| Formula | Symmetry | System | Method | Remark | Result | measured |
|---|---|---|---|---|---|---|
| tetragonal Cl1 F1 Li2 | P4/mmm, tetragonal | under uniaxial strain of +3% in the [100] direction, other dimensions fixed | GGA-PBE | - | average nearest-neighbor distance 2.320 Å; shortest Li nearest-neighbour distance 2.320 Å; d_max from Li to its first coordination shell 2.421 Å | - |
| cubic Pd | Fm-3m, cubic | - | LDA | - | bulk modulus B 233 GPa | bulk modulus = 189 GPa (isothermal) |
| SbAsP2 | P1 | +4.5% shear strain between [010] and [100] | MACE-MPA-0+D3(BJ) (machine-learned potential) | - | lowest ω_opt(Γ) (< 0 if imaginary) 77.20 1/cm | - |
| tetragonal Cr1 N1 | I4/mmm, tetragonal | [110]–[001] shear strain: +2.25% | GGA-PBE | - | average nearest-neighbor distance 2.060 Å; shortest N nearest-neighbour distance 2.060 Å; d_max from N to its first coordination shell 2.074 Å | - |
| orthorhombic Au1 Cu1 Sn8 | C222, orthorhombic | (001) biaxial strain, ε = +0.5% | optB88-vdW | - | average DOS within approximately ±0.2 eV of the Fermi level 0.465 states/eV per atom; strain energy Es 0.401 meV per atom; direction-averaged in-plane stress σip (positive for tension) 0.466 GPa | - |
| orthorhombic Ge1 Pt2 Si1 | Pmc21, orthorhombic | - | LDA | - | atomic volume 15 Å^3/atom | - |
| tetragonal Sb1 Se3 | P4/mmm, tetragonal | - | PBEsol+D3+SOC | doubtful | average Fermi velocity 10.35 10⁵ m/s | - |
| tetragonal Hf1 Ni1 Ru1 Si2 | I-4m2, tetragonal | - | PET-OMat-S (machine-learned potential) | - | lowest ω_opt(Γ) (< 0 if imaginary) 102.1 1/cm | - |
| TiTaW2Mo4 | R-3m | - | EAM (force field) | without LO-TO splitting | ω_max(Γ) 271 1/cm | - |
| tetragonal Ag2 Li1 Tl1 | I4/mmm, tetragonal | - | GGA-PBE | - | average DOS within approximately ±0.2 eV of the Fermi level 0.317 states/eV per atom | - |
| orthorhombic Hf1 O4 Zr1 | Pnc2, orthorhombic | - | HSE | - | calculated band gap 6.2 eV | - |
| orthorhombic B2 Ga1 P1 Sb2 | Amm2, orthorhombic | - | r2SCAN+rVV10 | - | crystallographic density Dx 5.243 g cm⁻³; average nearest-neighbor distance 2.150 Å; a 5.556 Å; b-axis lattice constant 3.411 Å; unit-cell parameter c 24.45 Å; first-shell ⟨d⟩ at the Sb site 2.172 Å | - |
| hexagonal Re1 Ta1 Te4 | P-6m2, hexagonal | - | rev-vdW-DF2 | - | heat of formation -0.1 eV/atom | - |
| hexagonal Ag3 Sb1 | P-6m2, hexagonal | (0001) biaxial strain, ε = -2% | GGA-PBEsol | - | calculated band gap 0.0 eV | unstrained Ag3 Sb1 (phase not stated): band gap = 0 eV (metallic, no gap) |
| Al2PSb | R3m | - | GGA-PBE | - | atomic volume 25 Å^3/atom | - |
| orthorhombic Al1 Ga6 Sb7 | Imm2, orthorhombic | at p = 6 GPa | CHGNet 0.3.0 (machine-learned potential) | - | atomic volume 27 Å^3/atom | - |
| orthorhombic NiGe | Pnma | +1.5% shear strain between [001] and [100] | LDA | - | average DOS within approximately ±0.2 eV of the Fermi level 0.304 states/eV per atom | - |
| MnPbS2 | C2/m | - | GGA-PBEsol | - | magnetization M 0.0 μB/atom | - |
| Au4InBi | P-6m2 | at 8 GPa | GGA-PBE | - | a 4.876 Å; unit-cell parameter c 5.775 Å; crystallographic density Dx 15.53 g cm⁻³; average nearest-neighbor distance 2.816 Å; first-shell ⟨d⟩ at the Au site 3.002 Å | - |
| monoclinic Hf3 N2 Ti1 | Cc, monoclinic | - | r2SCAN+D3(BJ)-ATM | doubtful: it includes the strain energy of another functional's geometry | heat of formation -1.4 eV/atom | - |
| trigonal As2 B3 N6 Y1 | P3m1, trigonal | - | GFN1-xTB (tight binding) | doubtful: it relaxed to a cell whose proportions differ from the given one's by over 8% | average DOS within approximately ±0.4 eV of the Fermi level 0.408 states/eV per atom | - |
| monoclinic Mo3 O12 W1 | Pm, monoclinic | - | HSE03 | - | calculated minimum direct energy gap 3.356 eV | - |
| tetragonal Ge1 Hf3 O8 | P4/mmm, tetragonal | - | vdW-DF-C09 | doubtful: it includes the strain energy of another functional's geometry | heat of formation -3.1 eV/atom | - |
| rhombohedral Ca1 Pb1 S2 | R-3m, rhombohedral | - | SevenNet-0 (machine-learned potential) | - | atomic volume 25 Å^3/atom | - |
| orthorhombic Co2 Fe3 Pd1 | Cmmm, orthorhombic | - | PET-OMat-S (machine-learned potential) | - | atomic volume 12 Å^3/atom | - |
| cubic BaZrO3 | Pm-3m | +1.6% uniaxial strain along [111] | LDA | without LO-TO splitting | ω_max(Γ) 522 1/cm | unstrained BaZrO3 (cubic perovskite, Pm-3m): highest zone-centre phonon = 516 cm⁻¹ (single crystal, infrared reflectivity with Kramers-Kronig analysis) |
| rhombohedral Co3 Se1 Sn2 Te1 | R3m, rhombohedral | - | GGA-PBEsol | - | magnetization M 0.1 μB/atom | - |
| monoclinic Al1 In1 N2 | Cm, monoclinic | (100) biaxial strain, ε = -1.2% | PET-OMAD-S (machine-learned potential) | - | atomic volume 13 Å^3/atom | - |
| monoclinic Al1 Ga2 In1 O6 | Cm, monoclinic | (001) biaxial strain, ε = -1.6% | GGA-PBEsol | - | strain energy Es 5.780 meV per atom; direction-averaged in-plane stress σip (positive for tension) -4.828 GPa | - |
| orthorhombic C2 Ta1 Zr1 | Pmm2, orthorhombic | - | GGA-PBE | - | d_max from Ta to its first coordination shell 2.290 Å | - |
| layered LiMoO2 | R-3m, rhombohedral | - | AM05 | - | atomic volume 9 Å^3/atom | - |
| hexagonal Cr1 Ge3 La1 | P63/mmc, hexagonal | - | r²SCAN | - | average DOS within approximately ±0.2 eV of the Fermi level 0.409 states/eV per atom; spin polarization ratio near the Fermi energy -8.09 %; largest atomic spin magnetic moment 1.931 μ_B | ordered moment = 1.22 μB (hexagonal BaNiO3-type, for Cr, neutron diffraction) |